First-principles data

PBEsol run on Cu₂SnSb (space group P6̄m2, hexagonal) finished: volume per atom = 18.6 Å³/atom
r2SCAN run on In₂Al₃P₄Sb (space group Cm, monoclinic) (remark: doubtful) finished: orientationally averaged effective hole mass (harmonic average) = 0.275 m_0
PET-OMAD-S (machine-learned potential) run on Zn₂Hf₂BiSb (space group Imma, orthorhombic) finished: heat of formation = -0.25 eV per atom
MS1 run on Lu₂PdAg (space group P4/mmm, tetragonal) finished: volume per atom = 20.8 Å³/atom
optB88-vdW run on TiSnPtSe₆ (space group P3m1, trigonal) finished: heat of formation = -0.60 eV per atom
r²SCAN+rVV10 run on BaCrF₆ (space group R3̄m, rhombohedral), biaxially strained by -1% in the (0001) plane finished: volume per atom = 13.4 Å³/atom [experiment: unstrained BaCrF6 (R-3m): volume 13.83 Å³/atom (diffraction)]
PBEsol+SOC run on ZrTiPt₂Si₂ (space group P4̄m2, tetragonal), biaxially strained by -2.4% in the (100) plane finished: calculated VBM–CBM gap = 0.74 eV
r2SCAN run on gallium arsenate (GaAsO₄) (space group Cmmm, orthorhombic) finished: minimum optical phonon frequency ω_min at the Γ point (imaginary modes negative) = 143.5 1/cm, mean clamped-ion dielectric constant = 4.157, isotropically averaged refractive index n(λ → ∞) = 2.039
HSE06 run on V₄C (space group I4₁/amd, tetragonal) (remark: doubtful: it includes the strain energy of another functional's geometry) finished: heat of formation = -0.34 eV per atom
HSE06 run on Ca₂SnSe₂S (space group Imm2, orthorhombic), biaxially strained by +0.75% in the (001) plane finished: calculated VBM–CBM gap = 1.79 eV
evGW0@r²SCAN run on CaTaNbO6 (space group Cm) finished: calculated VBM–CBM gap = 6.32 eV
PBEsol run on InGa₄Sb₅ (space group R3m, rhombohedral), at 6 GPa (remark: without LO-TO splitting) finished: highest phonon wavenumber at q = 0 (without LO–TO splitting) = 245 1/cm
PBEsol run on Y₂MoNbSi₂ (space group P4̄m2, tetragonal) finished: heat of formation = -0.65 eV per atom
r²SCAN+rVV10 run on Pb2S3 (space group C2/m) finished: volume per atom = 26.9 Å³/atom
HSE06 run on RuGeSi (space group P6̄2m, hexagonal) finished: volume per atom = 14.4 Å³/atom
PBEsol run on La₂NbVO₈ (space group I4̄m2, tetragonal) (remark: doubtful) finished: orientationally averaged effective hole mass (harmonic average) = 1.664 m_0